cubic CdTe, pressure: 1 GPa by r²SCAN → average volume per atom 34.5 A^3/atom [experiment: CdTe (F-43m) at ambient pressure: volume = 34.01 Å³/atom (diffraction)]